Boltzmann transport in two models of scattering (r2SCAN's bands fitted to HSE06's, with spin-orbit coupling) run on rhombohedral ScSiTe3 (space group R-3), temperature: 900, bands: hse06, doping: 19 finished: two-signed Seebeck coefficient at 900 K = -39 μV/K
HSE06 run on monoclinic Zn2In3VO9 (space group Cm) finished: calculated Eg = 3.5 eV
Boltzmann equation in PET-MAD, on a structure that the potential relaxed and DFT didn't run on monoclinic Cu2HgO2 (space group C2/m), temperature: 300 finished: directionally averaged lattice contribution to the thermal conductivity at 300 K (MLFF + BTE) = 2.25 W m-1 K-1, phonon thermal conductivity in the direction of highest conductivity at 300 K from Boltzmann transport calculations with an ML potential = 3.83 W m-1 K-1, MLIP-BTE phonon thermal conductivity at 300 K, minimised over all directions = 0.59 W m-1 K-1, ratio of largest to smallest principal lattice thermal conductivity at 300 K from the phonon Boltzmann equation with a machine-learnt potential = 6.46, isotropic average of κl at 300 K in the absence of isotopic disorder (MLFF-based Boltzmann transport calculation) = 2.27 W m-1 K-1, phonon ⟨Γ/ω⟩ at 300 K (MLIP, BTE) = 3.74 %
Boltzmann equation in PET-OMat, on a structure that the potential relaxed and DFT didn't run on orthorhombic AgCuO2 (space group Pmna), temperature: 300 finished: directionally averaged lattice contribution to the thermal conductivity at 300 K (MLFF + BTE) = 8.54 W m-1 K-1, phonon thermal conductivity in the direction of highest conductivity at 300 K from Boltzmann transport calculations with an ML potential = 8.96 W m-1 K-1, MLIP-BTE phonon thermal conductivity at 300 K, minimised over all directions = 8.13 W m-1 K-1, ratio of largest to smallest principal lattice thermal conductivity at 300 K from the phonon Boltzmann equation with a machine-learnt potential = 1.10, isotropic average of κl at 300 K in the absence of isotopic disorder (MLFF-based Boltzmann transport calculation) = 8.60 W m-1 K-1, phonon ⟨Γ/ω⟩ at 300 K (MLIP, BTE) = 2.21 %
r2SCAN run on monoclinic SrGeN2 (space group P21/c) finished: incompressibility = 99 GPa
r2SCAN+U run on NbVO4 (space group I41md) finished: calculated EP at the smallest direct gap = 0.00 eV, calculated blueshift of the optical absorption onset from the electronic band gap = 0.07 eV, birefringence at 589 nm = 0.431, refractive index n (λ = 589 nm) = 2.73
HSEsol run on rhombohedral Ca2InO(OH)3 (space group R3m) finished: enthalpy of formation = -1.9 eV/atom
r2SCAN+rVV10 run on orthorhombic Ag3SbS4 (space group Pnma), no spin finished: density = 5.23 g cm⁻³, energy of cohesion = 3.19 eV/atom
HSE06 run on orthorhombic LaMnO3 (lanthanum manganite) (space group Pnma) finished: HSE06-calculated scattering efficiency S of the strongest Raman band above 50 cm⁻¹ = 1280.5 10⁻⁹ per cm and steradian, HSE06-calculated total Raman efficiency S_tot for shifts above 50 cm⁻¹ without LO lines = 3657.0 10⁻⁹ per cm and steradian, fraction of the total integrated Raman intensity in the strongest peak (HSE06) = 35 %, highest zone-centre vibrational wavenumber from HSE06, excluding the LO shift = 665 1/cm [experiment: highest zone-centre phonon = 612.3 cm⁻¹ (polycrystal, 295 K, polarized micro-Raman)]
r2SCAN+rVV10 run on cubic RuC (ruthenium carbide) (space group F-43m), no spin finished: shear modulus G = 71.9 GPa, tensile modulus = 199 GPa
r2SCAN run on LuCuZnAs2 (space group P2/m) finished: cell volume per atom = 19 Å³/atom
r2SCAN+U with the gap of HSE06, with independent particles run on BeTi2O3 (space group P-62m) finished: thin-film extinction coefficient (k) at λ = 365 nm = 1.34, n (film, λ = 365 nm) = 2.40
r2SCAN run on tetragonal Tb2Rh5P2 (space group P4/mmm) finished: spectral bandwidth of optical hyperbolicity = 0.00 eV, C*ab = 4, CIE 1976 lightness (L*) = 81, red–green coordinate a* = 1, CIELAB b* = 3, lowest plasma energy Ep over electric-field directions = 3.51 eV
r2SCAN+rVV10 run on tetragonal Be5P4F10 (space group P-4m2) finished: cell volume per atom = 14 Å³/atom
r2SCAN with the coupling to phonons run on rhombohedral YO (yttrium monoxide) (space group R-3m) finished: electronic heat capacity coefficient calculated with r2SCAN, after any correction for spin-orbit interaction = 0.93 mJ/(mol K²)
PBEsol run on trigonal V2Au3N (space group P-3m1) finished: resistivity of a square wire of width 8 nm at 300 K = 18.6 uOhm cm
r2SCAN run on monoclinic VMoO5F (space group Pc) finished: incompressibility = 35 GPa
r2SCAN+rVV10 run on triclinic CaPbCu2SnTe4 (space group P1), (110) face finished: E_surf = 0.4 J m⁻²
r2SCAN run on tetragonal MgP2 (space group I4122) finished: magnetic moment per atom = 0.0 μ_B/atom
r2SCAN run on monoclinic Y2PaRh2 (space group C2/c) finished: logarithmic average phonon frequency ω_log in r2SCAN = 7.3 meV, London magnetic penetration depth of the defect-free crystal from r2SCAN = 115 nm, coherence length ξ of the defect-free superconductor calculated with the r2SCAN functional = 47 nm, relative spread of the superconducting gap Δk across the Fermi surface in r2SCAN = 63 %, electron–phonon coupling constant times mean square phonon energy in r2SCAN = 83 meV²
r2SCAN+rVV10 run on Ag2O3 (space group Fdd2) finished: magnetic moment per atom = 0.0 μ_B/atom
r2SCAN+rVV10 run on orthorhombic Rb2Mn3S4 (space group Ibam) finished: site magnetic moment (max.) = 4.07 Bohr magnetons, spontaneous magnetization = 0.00 T, energy by which FM order is favored over the best competing order = -319 meV per magnetic atom
r2SCAN+rVV10 run on MgAl2SiN4 (space group Pmn21) finished: cell volume per atom = 10 Å³/atom
r2SCAN+rVV10 run on orthorhombic ordered Hg0.75Zn0.25S (space group Pmn21) finished: magnetic moment per atom = 0.0 μ_B/atom